As measured, Ge (Fd-3m) has a volume of 22.64 Å³/atom (298 K, diffraction). hexagonal-diamond germanium [P6₃/mmc, no. 194] was studied in GGA-PBEsol, where its V/N equals 22.9 Å^3/atom.
Within r2SCAN+SOC, Zr-site Y (YZr) in c-trizirconium tetranitride [I4̄3d, no. 220] (1-in-12 replacement) is found to have a substitution energy of 1.52 eV.
triclinic Al₂AgCuSTe₃ [P1, no. 1] was studied in MACE-MPA-0 (machine-learned potential), where its shear modulus (VRH average) equals 18.77 GPa, its modulus of elasticity (Hill average) equals 49.81 GPa, its highest Γ-point phonon frequency of the simulation cell equals 348.4 cm⁻¹, its mixing energy relative to Cu₂Al₂STe₃ and Ag₂Al₂STe₃ in the C2 structure equals 6.299 meV per atom, its νH equals 0.327 and its vL (polycrystal) equals 3.869 km/s.
Within r²SCAN, a neutral interstitial O atom (Oᵢ) in tetragonal CoLaGeN [P4/nmm, no. 129] (32-atom cell, μi = μi(pure element)) is found to have a ΔEf of -2.21 eV.
The (001) surface of KAsF6 [C2/m] (4.2 Å film) was studied in r²SCAN, where its theoretical band gap equals 7.08 eV.
Within vdW-DF3-opt1, rhombohedral Cu₂NiLa (112̄0) [R3m, no. 160] (8.2 Å slab) is found to have a work function φ of 3.63 eV.
P-site Si (SiP) in trigonal TiP₂O₆F₂ [P3̄, no. 147] (1-in-6 replacement) was studied in r2SCAN+D3(BJ), where its a equals 5.262 Å, its c lattice constant equals 5.866 Å, its mean distance between the dopant and its 4 nearest neighbours equals 1.600 Å and its relative change in mean atomic volume equals -0.400 %.
Within SevenNet-0 (machine-learned potential), tetragonal IrRb₃O₄ [I4/mmm, no. 139] is found to have a single-crystal elastic constant C44 of 6.64 GPa and a νH of 0.316.
Within LDA, monoclinic KI₂ [C2/m, no. 12] is found to have a theoretical band gap of 1.70 eV.
Within HSE, Sc4Rh2NiGa [R-3m] (remark: doubtful: it includes the strain energy of another functional's geometry) is found to have an enthalpy of formation of -0.88 eV per atom.
Cs2GeBr4ClI [I4mm] was studied in r²SCAN, where its theoretical band gap equals 0.88 eV.
A thin (101)-oriented layer of RuNb₈ (t_film ≈ 9 Å, surface ∥ parent {310}_cubic, outermost Nb → Ta) was studied in vdW-DF3-opt1, where its electronic density of states near the Fermi level (within about 0.2 eV) equals 1.010 states/eV per atom.
A (110) slab of tetragonal RuB (ruthenium monoboride) [I4₁md, no. 109] (6.0 Å slab) was studied in GGA-PBEsol, where its work function φ equals 4.31 eV.
La6HfSc2 [Immm] was studied in r²SCAN, where its V/N equals 32.0 Å^3/atom.
orthorhombic ordered Si₀.₅Ge₀.₅ [Pnnm, no. 58] was studied in HSE, where its V/N equals 21.3 Å^3/atom.
trigonal VCsS₂O₈ [P3̄, no. 147] was studied in GGA-PBEsol, where its a equals 4.893 Å and its c lattice constant equals 8.784 Å.
trigonal CuMgS₂ [P3m1, no. 156] was studied in HSE, where its theoretical band gap equals 0.00 eV.
A neutral missing Ca atom (VCa) in orthorhombic Mn₂CaNAs [Cmcm, no. 63] (cell size N_atoms = 30) was studied in r²SCAN (remark: doubtful), where its total magnetic moment per cell equals 0.491 μ_B and its largest local spin magnetic moment μ_spin equals 3.323 μ_B.
tetragonal W₂Ti (001) [I4/mmm, no. 139] (4.7 Å slab) was studied in PET-OMAD-S (machine-learned potential), where its surface energy equals 4.12 J/m².
S-site P (PS) (site 1 of 7) in monoclinic ordered InSe₀.₁₂₅S₀.₈₇₅ [Pm, no. 6] (1-in-14 replacement) was studied in r²SCAN, where its a equals 4.626 Å, its lattice constant b equals 4.003 Å, its c lattice constant equals 21.51 Å, its mean distance between the dopant and its 3 nearest neighbours equals 2.565 Å and its relative change in mean atomic volume equals -1.254 %.
Within mBEEF, Zn-site Ni (NiZn) in tetragonal ZnAu₂Pt [P4mm, no. 99] (1-in-8 replacement) (remark: doubtful: it includes the strain energy of another functional's geometry) is found to have a substitution energy of 0.83 eV.
Within optPBE-vdW, monoclinic ZrRb₂Cl₄Br₂ (010) [C2/m, no. 12] (7.2 Å slab) (remark: doubtful: it includes the strain energy of another functional's geometry) is found to have a surface energy of 0.19 J/m².
tetragonal Gd₂CuO₄ (gadolinium copper oxide) [I4/mmm, no. 139] was studied in HSE, where its largest local spin magnetic moment μ_spin equals 6.853 μ_B.
ScTiCo8Au2 [P-4m2] was studied in r²SCAN (remark: doubtful), where its theoretical band gap equals 0.00 eV.
Within HSE, hexagonal Al₃RuSc₂ (101̄0) [P6₃/mmc, no. 194] (9.1 Å slab) is found to have an electronic density of states near the Fermi level (within about 0.2 eV) of 0.489 states/eV per atom.
arsenopyrite-type rhodium diphosphide was studied in rev-vdW-DF2 (remark: doubtful: it includes the strain energy of another functional's geometry), where its enthalpy of formation equals -0.68 eV per atom.
Within r²SCAN, a two-dimensional structure of monoclinic Ga₃TeSeS [Cm, no. 8] (2-layer slab) is found to have a theoretical smallest direct gap of 1.597 eV.
Within HSE, orthorhombic WTi₅Ge₂Si₂ [Cmmm, no. 65] is found to have a theoretical band gap of 0.00 eV.
Zn-site Cu (CuZn) in rhombohedral ZnRh₃La₂ [R3̄m, no. 166] (1-in-4 replacement) was studied in GGA-PBEsol, where its substitution energy equals 0.57 eV.
Within HSE, N-site C (CN) (next to 1 Al and 3 In) in rhombohedral ordered In₀.₅Al₀.₅N [R3m, no. 160] (1-in-16 replacement) (remark: doubtful: the k-mesh, or the interpolation on it, may be too coarse) is found to have a substitution energy of 3.98 eV.
Within HSE, monoclinic Hf₅ScC₆ [C2/m, no. 12] (remark: doubtful: it includes the strain energy of another functional's geometry) is found to have an enthalpy of formation of -0.94 eV per atom.
Within r²SCAN, orthorhombic Zn₂ZrSc [Cmcm, no. 63] is found to have an a of 6.677 Å, a lattice constant b of 9.397 Å, a c lattice constant of 4.688 Å, a theoretical density of 6.028 g/cc, an avg. NN distance rNN of 2.864 Å and a separation of the closest pair of atoms of 2.864 Å.